formula & symmetry & case & measured & functional & remark & cell volume per atom [Å3/atom] \\
\hline
gold (Au) & Im-3m & - & Au (Fm-3m): volume = 16.88 Å³/atom (293 K, diffraction) & rSCAN & - & 17.6 \\
Ni & Fm-3m & -0.5% biaxial strain in the (111) plane & unstrained Ni (Fm-3m): volume = 10.94 Å³/atom (diffraction) & MACE-MPA-0 (machine-learned potential) & - & 10.8 \\
La2Ag4CaCd & P4/mmm & - & - & MACE-MPA-0 (machine-learned potential) & - & 25.7 \\
Co3Au3Sn2 & R-3m & - & - & DFT (PBEsol) & - & 16.4 \\
NbZrGe2O8 & P-4m2 & under an applied pressure of 3 GPa & - & DFT (PBEsol) & - & 10.3 \\
MoReP2Cl2 & Cm & biaxial ε∥ = -3%, (100) plane & - & PBE+D3(BJ) & - & 16.8 \\
MgZnO2 & Ima2 & +0.75% uniaxial strain along [010] & - & MACE-MPA-0 (machine-learned potential) & - & 12.3 \\
HfSi4C3Ge2 & R3m & - & - & r²SCAN+rVV10 & - & 13.9 \\
Ca3CdF8 & Cmmm & -3% uniaxial strain along [001] & - & SevenNet-l3i5 (machine-learned potential) & - & 13.8 \\
Pd3Co2NiSi3 & Pm & - & - & DFT (PBEsol) & - & 12.4 \\
W2Al & P42/mnm & biaxial ε∥ = +0.5%, (110) plane & - & DFT (PBE) & - & 15.5 \\
In3P2As & P3m1 & - & - & GFN1-xTB (tight binding) & - & 27.0 \\
CdZnSe2 & P3m1 & - & - & DFT (r2SCAN) & - & 25.8 \\
iron monoboride (FeB) & Pnma & biaxial ε∥ = +2%, (010) plane & unstrained FeB (Pnma): volume = 8.23 Å³/atom (300 K, diffraction) & DFT (PBEsol) & - & 7.9 \\
Co3Pd5Ni2 & P3m1 & - & - & SevenNet-0 (machine-learned potential) & - & 13.4 \\
AgInSn & Cm & biaxial ε∥ = -1%, (010) plane & - & DFT (PBE) & - & 23.6 \\
zinc blende manganese monoarsenide & - & - & MnAs (Pnma): volume = 16.73 Å³/atom (diffraction) & DFT (r2SCAN) & - & 23.4 \\
orthorhombic perovskite barium zirconium trisulfide & - & biaxial ε∥ = -1.5%, (010) plane & - & DFT (PBEsol) & - & 24.0 \\
lead dibromide (PbBr2) & Pnma & uniaxial strain ∥ [100]: +1% & - & r²SCAN+rVV10 & - & 35.9 \\
LaAg2In & Fm-3m & +1.5% biaxial strain in the (110) plane & unstrained LaAg2In (Fm-3m): volume = 22.90 Å³/atom (diffraction) & vdW-DF-C09 & - & 22.9 \\
pyrite-type cadmium peroxide & - & - & - & rSCAN & - & 12.6 \\
In2GaAlN4 & Cm & - & - & GFN1-xTB (tight binding) & - & 14.8 \\
wurtzite aluminum monophosphide & P63mc & biaxial ε∥ = -2.4%, (11-20) plane & - & DFT (LDA) & - & 19.5 \\
LaRu3Si2 & P6/mmm & under an applied pressure of 8 GPa & LaRu3Si2 (P63/m) at ambient pressure: volume = 16.55 Å³/atom (diffraction) & DFT (r2SCAN) & doubtful: it relaxed to a cell whose proportions differ from the given one's by over 8% & 16.0 \\